Calculated properties

Compound & Symmetry & Case & Method & Remark & Electron work function [eV] & expt. \\
\hline
NiAgIn & P3m1 & (11-20) surface, 4.4 Å film & LDA & - & 4.53 & - \\
ordered In$_{0.5}$Ga$_{0.5}$Sb(010) surface & Cm, No. 8 & 8.6 Å thick layer & PBEsol & - & 4.36 & - \\
InZrCN & - & (110) film, about 9 Å thick (on the ordered crystal's own axes), with Al for the outermost In & PBE & - & 3.95 & - \\
Ba3Al2Si2 & - & (010) film, about 10 Å thick & optB86b-vdW & - & 2.94 & - \\
Co$_{3}$Ag(100) surface & Pmmn, No. 59 & 4.1 Å thick layer & PBE & - & 4.70 & - \\
ordered Hf$_{0.5}$Ti$_{0.5}$N(010) surface & C2/m, No. 12 & 6.1 Å thick layer & PBE & - & 3.30 & - \\
orthorhombic platinum silicide(100) surface & - & 8.4 Å thick layer & PBEsol & - & 5.03 & PtSi (Pnma): work function 5.4 eV (approximate mid-value of reported values) \\
MnVO$_{4}$(100) surface & Cmmm, No. 65 & 9.4 Å thick layer & RPBE & - & 6.26 & - \\
SrAg2 & Imma & (110) surface, 4.1 Å film & AM05 & - & 2.45 & - \\
1T-vanadium ditelluride & P$\bar{3}$m1, No. 164 & 2D form, 3-layer stack & PBE+D3(BJ) & - & 4.58 & VTe2 (P-3m1): work function 4.7 eV (film, 1 layer, (001) face, 300 K, synchrotron photoemission) \\
hcp copper(0001) surface & P6$_{3}$/mmc, No. 194 & 6.2 Å thick layer & PBEsol & - & 4.85 & Cu (phase not stated): work function 4.65 eV (polycrystal or average over low-index faces) \\
zinc blende iron mononitride(110) surface & F$\bar{4}$3m, No. 216 & 22.1 Å thick layer & RPBE & doubtful & 4.47 & - \\
titanium aluminide(11$\bar{2}$0) surface & P$\bar{6}$m2, No. 187 & 8.5 Å thick layer & PBE & - & 3.40 & - \\
AgCu & - & (001) film, about 9 Å thick, with Ni for the outermost Ag & PBEsol & - & 4.85 & - \\
TaMoN2 & P-3m1 & (10-10) surface, 9.9 Å film & PBE & - & 4.27 & - \\
diiron arsenide(001) surface & P4/nmm, No. 129 & 5.8 Å thick layer & revPBE & - & 4.01 & - \\